Computed values

| Crystal | Space group | Method | Volume per atom [Å^3/atom] | experiment |
|---|---|---|---|---|
| Sc4O4N | R-3m | r²SCAN | 11 | - |
| monoclinic Al2SiO5 | C2/c, monoclinic | r²SCAN+rVV10 | 8 | Al2SiO5 (P-1): volume = 9.19 Å³/atom (diffraction) |
| Tl2HfO3 | Cmcm | r²SCAN | 22 | - |
| tetragonal Mn7SiSb2 | I4mm, tetragonal | r²SCAN | 16 | - |
| ThU3C4 | Cmmm | r²SCAN | 16 | - |
| monoclinic CoSb2 | - | r²SCAN | 20 | - |
| RbNaIn2O4 | R-3m | r²SCAN | 14 | - |
| hexagonal WTeSe | P6_3mc, hexagonal | r²SCAN+rVV10 | 23 | - |
| V7Te10 | P-1 | r²SCAN+rVV10 | 25 | - |
| hexagonal Cu47PdGe6 | P-6, hexagonal | r²SCAN | 12 | - |
| Mo3N3H | P-3m1 | r²SCAN | 9 | - |
| rhombohedral Ac7BaSb5Te2Se | R3m, rhombohedral | r²SCAN+rVV10 | 38 | - |
| cubic BiLiSe2 | Fd-3m, cubic | r²SCAN | 24 | - |
| rhombohedral Ga2CaTe4 | R-3m, rhombohedral | HSE06+D3 | 31 | - |
| CaFe2O4-type La2BaO4 | - | r²SCAN+rVV10 | 18 | - |
| tetragonal ZnCo4FeSi2 | P4/mmm, tetragonal | r²SCAN | 11 | - |
| orthorhombic Mo2Ti2N3 | Cmmm, orthorhombic | GGA-PBEsol | 10 | - |
| rhombohedral Pd6Sr2Si | R-3m, rhombohedral | r²SCAN | 19 | - |
| monoclinic Hf4Cd3Mg5O16 | C2, monoclinic | r²SCAN+rVV10 | 12 | - |
| monoclinic Be2CuPt | P2_1, monoclinic | r²SCAN | 11 | - |
| tetragonal Re6Hf2Y | I4_1/amd, tetragonal | r²SCAN | 18 | - |
| tetragonal TiZrSr2N4 | P4/nmm, tetragonal | r²SCAN | 16 | - |
| rhombohedral Mo6TiS14Cl12 | R-3m, rhombohedral | r²SCAN+D4 | 24 | - |
| hexagonal SnHf2NaB3 | P-6m2, hexagonal | r²SCAN | 15 | - |